Calculated properties

Calculations on NiSi3P4 (space group I-42m) with BLYP yield a calculated direct gap Eg,dir of 0.577 eV.
As measured, Mg2Si (Fm-3m) has a smallest direct gap of 2.27 eV (antifluorite, E0 transition at k = 0, tentative assignment, electroreflectance). With GW (G₀W₀@PBE), we obtain for antifluorite magnesium silicide a calculated direct gap Eg,dir of 2.449 eV.
As measured, CdSe (F-43m) has a band gap of 1.7 eV (sphalerite, 300 K, direct). Calculations on cubic cadmium selenide (space group F-43m) with HSEsol yield a calculated direct gap Eg,dir of 1.415 eV.
Calculations on the potassium beryllium arsenide K4BeAs2 (space group R-3m) (at the lattice parameters of K4BeP2) with HSE06@PBE yield a calculated direct gap Eg,dir of 1.842 eV.
Calculations on wurtzite magnesium sulphide (space group P63mc) with rSCAN yield a calculated direct gap Eg,dir of 4.097 eV.
Calculations on NaNCO (space group R3m) (+1.5% isotropic strain within the (0001) plane) with HSE06@PBE yield a calculated direct gap Eg,dir of 6.104 eV.
Experiment gives BP (F-43m) a smallest direct gap of 4.25 eV (film, photo- and electroreflectance). With PBE0@PBE, we obtain for wurtzite boron phosphide (space group P63mc) ((11-20)-plane biaxial strain: +2.4%, cell clamped out of plane) a calculated direct gap Eg,dir of 4.001 eV.
Calculations on Cs2SiF6 (cesium fluorosilicate) (space group Fm-3m) with HSE06@PBE yield a calculated direct gap Eg,dir of 9.412 eV.
Calculations on ordered ZnS0.5Se0.5 (space group P3m1) ((0001)-plane biaxial strain: +1.6%, cell clamped out of plane) with HSE06@PBE yield a calculated direct gap Eg,dir of 2.546 eV.
Experiment gives unstrained Cu2O (Pn-3m) a band gap of 2.17 eV (0 K, direct). With HSEsol, we obtain for cuprite (copper(I) oxide) ((001)-plane biaxial strain: +1%, cell clamped out of plane) a calculated direct gap Eg,dir of 2.007 eV.
With hybrid DFT (HSE06), we obtain for ordered Ga0.5Al0.5As (space group P3m1) (pressure: 4 GPa) a calculated direct gap Eg,dir of 1.846 eV.
With DFT-LDA, we obtain for AlBP2 (space group R3m) (under uniaxial strain of +1% in the [11-20] direction) a calculated direct gap Eg,dir of 1.492 eV.
Experiment gives SiC (F-43m) a smallest direct gap of 6.0 eV (cubic, 300 K). Calculations on zinc-blende silicon carbide with WC yield a calculated direct gap Eg,dir of 4.482 eV.
When KCl (Fm-3m) is measured, the band gap is 8.5 eV (NaCl type). With GW (G₀W₀@PBE), we obtain for rock-salt potassium chloride a calculated direct gap Eg,dir of 8.177 eV.
When Cs2PtI6 (Fm-3m) is measured, the optical gap is 1.3 eV (powder, UV-vis-NIR with integrating sphere). Calculations on vacancy-ordered double perovskite cesium hexaiodoplatinate with optB88-vdW yield a calculated direct gap Eg,dir of 0.356 eV.
Experimentally, unstrained ZnSe (F-43m) has a band gap of 2.82 eV. Calculations on zinc-blende ZnSe (space group F-43m) ((111)-plane biaxial strain: +2%, cell clamped out of plane) with DFT (PBEsol) yield a calculated direct gap Eg,dir of 1.015 eV.